Computed values

- ZnMnCrO4 (space group P43): r2SCAN meta-GGA maximum on-site magnetic moment 3.26 μ_B, saturation magnetization 0.00 T, energy gain of the FM state over the most stable alternative spin configuration -30.1 meV per magnetic atom
- Mn₃Rb₂S₄ (space group Ibam): DFT (PBE) maximum on-site magnetic moment 4.15 μ_B, saturation magnetization 0.73 T
- PaRu2Si2 (space group I4/mmm): r2SCAN meta-GGA (remark: the magnetic order is undecided) maximum on-site magnetic moment 0.28 μ_B, saturation magnetization 0.05 T, magnitude of the spin polarisation of the Fermi-level density of states 28 %, energy gain of the FM state over the most stable alternative spin configuration 1 meV per magnetic atom
- FeO₂ (iron dioxide) (space group P-31m): r2SCAN meta-GGA maximum on-site magnetic moment 3.78 μ_B, saturation magnetization 0.00 T, magnitude of the spin polarisation of the Fermi-level density of states 87 %, energy gain of the FM state over the most stable alternative spin configuration -54 meV per magnetic atom
- V₅CrO₆ (space group R-3m): r2SCAN+U maximum on-site magnetic moment 3.01 μ_B, saturation magnetization 0.00 T, magnitude of the spin polarisation of the Fermi-level density of states 0.0 %, energy gain of the FM state over the most stable alternative spin configuration -223 meV per magnetic atom
- GdCs₅O₄ (space group R3): DFT (PBE) maximum on-site magnetic moment 6.73 μ_B, saturation magnetization 0.27 T, energy gain of the FM state over the most stable alternative spin configuration 0.0 meV per magnetic atom
- CoPaAs₂ (space group P4/nmm): r2SCAN meta-GGA (remark: the magnetic order is undecided) maximum on-site magnetic moment 1.29 μ_B, saturation magnetization 0.13 T, magnitude of the spin polarisation of the Fermi-level density of states 22 %, energy gain of the FM state over the most stable alternative spin configuration 0.0 meV per magnetic atom
- W₂Rb₃Br₉ (space group R3m): r2SCAN meta-GGA maximum on-site magnetic moment 1.30 μ_B, saturation magnetization 0.00 T, energy gain of the FM state over the most stable alternative spin configuration -141 meV per magnetic atom
- Fe₂TiP (space group Fm-3m): r2SCAN meta-GGA maximum on-site magnetic moment 1.18 μ_B, saturation magnetization 0.00 T, magnitude of the spin polarisation of the Fermi-level density of states 0.0 %, energy gain of the FM state over the most stable alternative spin configuration -55 meV per magnetic atom
- Eu₂CaH₆ (space group P-6): r2SCAN+rVV10 maximum on-site magnetic moment 6.59 μ_B, saturation magnetization 1.44 T, energy gain of the FM state over the most stable alternative spin configuration 11 meV per magnetic atom
- Cu₃LuO₄ (space group Pm-3n): r2SCAN meta-GGA maximum on-site magnetic moment 0.34 μ_B, saturation magnetization 0.00 T, magnitude of the spin polarisation of the Fermi-level density of states 0.0 %, energy gain of the FM state over the most stable alternative spin configuration -13 meV per magnetic atom
- MoVCs₂F₆ (space group P-3m1): r2SCAN+U (remark: the magnetic order is undecided) maximum on-site magnetic moment 2.24 μ_B, saturation magnetization 0.30 T, energy gain of the FM state over the most stable alternative spin configuration 0.0 meV per magnetic atom
- Co2F7 (space group P1): r2SCAN meta-GGA maximum on-site magnetic moment 2.84 μ_B, saturation magnetization 0.53 T, energy gain of the FM state over the most stable alternative spin configuration 0.0 meV per magnetic atom
- ZnPtPa (space group P6₃/mmc): r2SCAN meta-GGA (remark: the magnetic order is undecided) maximum on-site magnetic moment 0.71 μ_B, saturation magnetization 0.19 T, magnitude of the spin polarisation of the Fermi-level density of states 20 %, energy gain of the FM state over the most stable alternative spin configuration 4 meV per magnetic atom
- Fe₃GaTe₂ (iron gallium telluride) (space group P6₃/mmc): r2SCAN meta-GGA maximum on-site magnetic moment 2.84 μ_B, saturation magnetization 0.69 T, magnitude of the spin polarisation of the Fermi-level density of states 13 %, energy gain of the FM state over the most stable alternative spin configuration 4 meV per magnetic atom [expt.: ordered moment = 1.76 μB (for Fe, 2 K, saturation magnetisation), saturation moment per atom = 0.8039 μB (hexagonal layered, 2 K, SQUID magnetometry)]
- Cr₃GaS₆ (space group Imm2): r2SCAN meta-GGA maximum on-site magnetic moment 2.73 μ_B, saturation magnetization 0.00 T, energy gain of the FM state over the most stable alternative spin configuration -4 meV per magnetic atom